## tetradymite-type Bi2Te2Se (space group R-3m)
r2SCAN+rVV10 results
average linear coefficient of thermal expansion (CTE) at 1000 K: 13.5 ppm/K
average linear coefficient of thermal expansion (CTE) at 1300 K: 13.5 ppm/K

## antiperovskite Ca3SnO
r2SCAN results
average linear coefficient of thermal expansion (CTE) at 100 K: 9.1 ppm/K
average linear coefficient of thermal expansion (CTE) at 200 K: 13.4 ppm/K
average linear coefficient of thermal expansion (CTE) at 300 K: 14.8 ppm/K
average linear coefficient of thermal expansion (CTE) at 400 K: 15.3 ppm/K
average linear coefficient of thermal expansion (CTE) at 500 K: 15.5 ppm/K
average linear coefficient of thermal expansion (CTE) at 700 K: 15.8 ppm/K

## InGaN2 (space group Pmc2_1)
r2SCAN results
average linear coefficient of thermal expansion (CTE) at 1000 K: 6.0 ppm/K
average linear coefficient of thermal expansion (CTE) at 1300 K: 6.2 ppm/K

## CuFeCr4S8 (space group F-43m)
r2SCAN results
average linear coefficient of thermal expansion (CTE) at 1000 K: 9.3 ppm/K
average linear coefficient of thermal expansion (CTE) at 1300 K: 9.3 ppm/K

## Zn3(BO3)(PO4) (space group Cm)
r2SCAN results
average linear coefficient of thermal expansion (CTE) at 100 K: 2.8 ppm/K
average linear coefficient of thermal expansion (CTE) at 200 K: 5.1 ppm/K
average linear coefficient of thermal expansion (CTE) at 300 K: 6.2 ppm/K
average linear coefficient of thermal expansion (CTE) at 400 K: 6.9 ppm/K
average linear coefficient of thermal expansion (CTE) at 500 K: 7.3 ppm/K
average linear coefficient of thermal expansion (CTE) at 700 K: 7.8 ppm/K

## Nb3Al2N (space group P4_132)
r2SCAN results
average linear coefficient of thermal expansion (CTE) at 100 K: 3.0 ppm/K
average linear coefficient of thermal expansion (CTE) at 200 K: 5.6 ppm/K
average linear coefficient of thermal expansion (CTE) at 300 K: 6.7 ppm/K
average linear coefficient of thermal expansion (CTE) at 400 K: 7.2 ppm/K
average linear coefficient of thermal expansion (CTE) at 500 K: 7.5 ppm/K
average linear coefficient of thermal expansion (CTE) at 700 K: 7.7 ppm/K

## HoNiC2 (space group Amm2)
r2SCAN results
average linear coefficient of thermal expansion (CTE) at 100 K: 4.0 ppm/K
average linear coefficient of thermal expansion (CTE) at 200 K: 6.5 ppm/K
average linear coefficient of thermal expansion (CTE) at 300 K: 7.8 ppm/K
average linear coefficient of thermal expansion (CTE) at 400 K: 8.4 ppm/K
average linear coefficient of thermal expansion (CTE) at 500 K: 8.8 ppm/K
average linear coefficient of thermal expansion (CTE) at 700 K: 9.1 ppm/K

## Fe5SiB2 (space group I4/mcm)
r2SCAN results
average linear coefficient of thermal expansion (CTE) at 1000 K: 9.2 ppm/K
average linear coefficient of thermal expansion (CTE) at 1300 K: 9.1 ppm/K

## B1 HfC
r2SCAN results
average linear coefficient of thermal expansion (CTE) at 100 K: 2.7 ppm/K
average linear coefficient of thermal expansion (CTE) at 200 K: 4.5 ppm/K
average linear coefficient of thermal expansion (CTE) at 300 K: 5.6 ppm/K
average linear coefficient of thermal expansion (CTE) at 400 K: 6.2 ppm/K
average linear coefficient of thermal expansion (CTE) at 500 K: 6.5 ppm/K
average linear coefficient of thermal expansion (CTE) at 700 K: 6.8 ppm/K
lab value: linear thermal expansion coefficient 6.8 10⁻⁶/K (ceramic)

## BaY2ZnO5 (space group Pnma)
r2SCAN results
average linear coefficient of thermal expansion (CTE) at 100 K: 5.9 ppm/K
average linear coefficient of thermal expansion (CTE) at 200 K: 9.6 ppm/K
average linear coefficient of thermal expansion (CTE) at 300 K: 11.1 ppm/K
average linear coefficient of thermal expansion (CTE) at 400 K: 11.8 ppm/K
average linear coefficient of thermal expansion (CTE) at 500 K: 12.1 ppm/K
average linear coefficient of thermal expansion (CTE) at 700 K: 12.5 ppm/K

## fcc Ni
r2SCAN results
average linear coefficient of thermal expansion (CTE) at 1000 K: 12.1 ppm/K
average linear coefficient of thermal expansion (CTE) at 1300 K: 12.3 ppm/K

## Heusler Ni2ZrIn
r2SCAN results
average linear coefficient of thermal expansion (CTE) at 100 K: 9.2 ppm/K
average linear coefficient of thermal expansion (CTE) at 200 K: 11.8 ppm/K
average linear coefficient of thermal expansion (CTE) at 300 K: 12.5 ppm/K
average linear coefficient of thermal expansion (CTE) at 400 K: 12.7 ppm/K
average linear coefficient of thermal expansion (CTE) at 500 K: 12.9 ppm/K
average linear coefficient of thermal expansion (CTE) at 700 K: 13.0 ppm/K

## β-Ge3N4
r2SCAN results
average linear coefficient of thermal expansion (CTE) at 100 K: 0.0 ppm/K
average linear coefficient of thermal expansion (CTE) at 200 K: 0.8 ppm/K
average linear coefficient of thermal expansion (CTE) at 300 K: 1.7 ppm/K
average linear coefficient of thermal expansion (CTE) at 400 K: 2.3 ppm/K
average linear coefficient of thermal expansion (CTE) at 500 K: 2.8 ppm/K
average linear coefficient of thermal expansion (CTE) at 700 K: 3.3 ppm/K

## FeB (space group Cmcm)
r2SCAN results
average linear coefficient of thermal expansion (CTE) at 100 K: 2.4 ppm/K
average linear coefficient of thermal expansion (CTE) at 200 K: 5.5 ppm/K
average linear coefficient of thermal expansion (CTE) at 300 K: 7.3 ppm/K
average linear coefficient of thermal expansion (CTE) at 400 K: 8.2 ppm/K
average linear coefficient of thermal expansion (CTE) at 500 K: 8.8 ppm/K
average linear coefficient of thermal expansion (CTE) at 700 K: 9.3 ppm/K
lab value: FeB (Pnma): linear thermal expansion coefficient 9.5 10⁻⁶/K (approximate, up to about 100 C)

## Mg3Ni20P6 (space group Fm-3m)
r2SCAN results
average linear coefficient of thermal expansion (CTE) at 1000 K: 12.9 ppm/K
average linear coefficient of thermal expansion (CTE) at 1300 K: 13.1 ppm/K

## GaAl3O6 (space group R-3)
r2SCAN results
average linear coefficient of thermal expansion (CTE) at 1300 K: 8.7 ppm/K

## AgCu2PS4 (space group Pmn2_1)
r2SCAN results
average linear coefficient of thermal expansion (CTE) at 100 K: 7.3 ppm/K
average linear coefficient of thermal expansion (CTE) at 200 K: 11.3 ppm/K
average linear coefficient of thermal expansion (CTE) at 300 K: 12.8 ppm/K
average linear coefficient of thermal expansion (CTE) at 400 K: 13.4 ppm/K
average linear coefficient of thermal expansion (CTE) at 500 K: 13.7 ppm/K
average linear coefficient of thermal expansion (CTE) at 700 K: 14.0 ppm/K

## Zr6Co7Al16 (space group Fm-3m)
r2SCAN results
average linear coefficient of thermal expansion (CTE) at 1000 K: 9.3 ppm/K
average linear coefficient of thermal expansion (CTE) at 1300 K: 9.3 ppm/K

## BaSrO2 (space group R-3m)
r2SCAN results
average linear coefficient of thermal expansion (CTE) at 100 K: 8.9 ppm/K
average linear coefficient of thermal expansion (CTE) at 200 K: 12.7 ppm/K
average linear coefficient of thermal expansion (CTE) at 300 K: 13.8 ppm/K
average linear coefficient of thermal expansion (CTE) at 400 K: 14.3 ppm/K
average linear coefficient of thermal expansion (CTE) at 500 K: 14.5 ppm/K
average linear coefficient of thermal expansion (CTE) at 700 K: 14.7 ppm/K

## BiNiSe (space group P2_13)
r2SCAN results
average linear coefficient of thermal expansion (CTE) at 1000 K: 13.2 ppm/K
average linear coefficient of thermal expansion (CTE) at 1300 K: 13.3 ppm/K

## Cu4SnP10 (space group R3m)
r2SCAN results
average linear coefficient of thermal expansion (CTE) at 1000 K: 11.0 ppm/K
average linear coefficient of thermal expansion (CTE) at 1300 K: 11.0 ppm/K

## MgCdTe2 (space group R3m)
r2SCAN+rVV10 results
average linear coefficient of thermal expansion (CTE) at 100 K: 1.5 ppm/K
average linear coefficient of thermal expansion (CTE) at 200 K: 4.2 ppm/K
average linear coefficient of thermal expansion (CTE) at 300 K: 4.9 ppm/K
average linear coefficient of thermal expansion (CTE) at 400 K: 5.1 ppm/K
average linear coefficient of thermal expansion (CTE) at 500 K: 5.3 ppm/K
average linear coefficient of thermal expansion (CTE) at 700 K: 5.4 ppm/K

## wurtzite BP
r2SCAN results
average linear coefficient of thermal expansion (CTE) at 100 K: 0.3 ppm/K
average linear coefficient of thermal expansion (CTE) at 200 K: 1.7 ppm/K
average linear coefficient of thermal expansion (CTE) at 300 K: 3.1 ppm/K
average linear coefficient of thermal expansion (CTE) at 400 K: 4.1 ppm/K
average linear coefficient of thermal expansion (CTE) at 500 K: 4.8 ppm/K
average linear coefficient of thermal expansion (CTE) at 700 K: 5.4 ppm/K
lab value: BP (zinc blende, F-43m): linear thermal expansion coefficient 3.2 10⁻⁶/K (300 K, single-crystal XRD plus neutron powder diffraction)

## ZrS (space group P4/nmm)
r2SCAN results
average linear coefficient of thermal expansion (CTE) at 1000 K: 13.3 ppm/K

## Ti2Rh6B (space group Fm-3m)
r2SCAN results
average linear coefficient of thermal expansion (CTE) at 1000 K: 9.4 ppm/K
average linear coefficient of thermal expansion (CTE) at 1300 K: 9.5 ppm/K

## 1T-Ta2CS2 (space group P-3m1)
r2SCAN+rVV10 results
average linear coefficient of thermal expansion (CTE) at 1000 K: 8.3 ppm/K
average linear coefficient of thermal expansion (CTE) at 1300 K: 8.4 ppm/K

## CaTa4O11 (space group P6322)
r2SCAN results
average linear coefficient of thermal expansion (CTE) at 100 K: 1.9 ppm/K
average linear coefficient of thermal expansion (CTE) at 200 K: 3.4 ppm/K
average linear coefficient of thermal expansion (CTE) at 300 K: 4.4 ppm/K
average linear coefficient of thermal expansion (CTE) at 400 K: 5.0 ppm/K
average linear coefficient of thermal expansion (CTE) at 500 K: 5.3 ppm/K
average linear coefficient of thermal expansion (CTE) at 700 K: 5.7 ppm/K

## Sr6GaN5 (space group P6_3/mcm)
r2SCAN results
average linear coefficient of thermal expansion (CTE) at 100 K: 7.5 ppm/K
average linear coefficient of thermal expansion (CTE) at 200 K: 10.9 ppm/K
average linear coefficient of thermal expansion (CTE) at 300 K: 12.1 ppm/K
average linear coefficient of thermal expansion (CTE) at 400 K: 12.7 ppm/K
average linear coefficient of thermal expansion (CTE) at 500 K: 13.0 ppm/K
average linear coefficient of thermal expansion (CTE) at 700 K: 13.2 ppm/K

## SrPtIn2 (space group Cmcm)
r2SCAN results
average linear coefficient of thermal expansion (CTE) at 100 K: 13.1 ppm/K
average linear coefficient of thermal expansion (CTE) at 200 K: 15.0 ppm/K
average linear coefficient of thermal expansion (CTE) at 300 K: 15.4 ppm/K
average linear coefficient of thermal expansion (CTE) at 400 K: 15.6 ppm/K
average linear coefficient of thermal expansion (CTE) at 500 K: 15.7 ppm/K
average linear coefficient of thermal expansion (CTE) at 700 K: 15.8 ppm/K

## L21 LaCu2In
r2SCAN results
average linear coefficient of thermal expansion (CTE) at 100 K: 19.8 ppm/K
average linear coefficient of thermal expansion (CTE) at 200 K: 22.0 ppm/K
average linear coefficient of thermal expansion (CTE) at 300 K: 22.0 ppm/K
average linear coefficient of thermal expansion (CTE) at 400 K: 23.0 ppm/K
average linear coefficient of thermal expansion (CTE) at 500 K: 23.0 ppm/K
average linear coefficient of thermal expansion (CTE) at 700 K: 23.0 ppm/K

## rutile GeO2
r2SCAN results
average linear coefficient of thermal expansion (CTE) at 1000 K: 7.6 ppm/K
average linear coefficient of thermal expansion (CTE) at 1300 K: 7.8 ppm/K

## SrTa4O11 (space group P6322)
r2SCAN results
average linear coefficient of thermal expansion (CTE) at 100 K: 2.2 ppm/K
average linear coefficient of thermal expansion (CTE) at 200 K: 3.7 ppm/K
average linear coefficient of thermal expansion (CTE) at 300 K: 4.8 ppm/K
average linear coefficient of thermal expansion (CTE) at 400 K: 5.4 ppm/K
average linear coefficient of thermal expansion (CTE) at 500 K: 5.7 ppm/K
average linear coefficient of thermal expansion (CTE) at 700 K: 6.1 ppm/K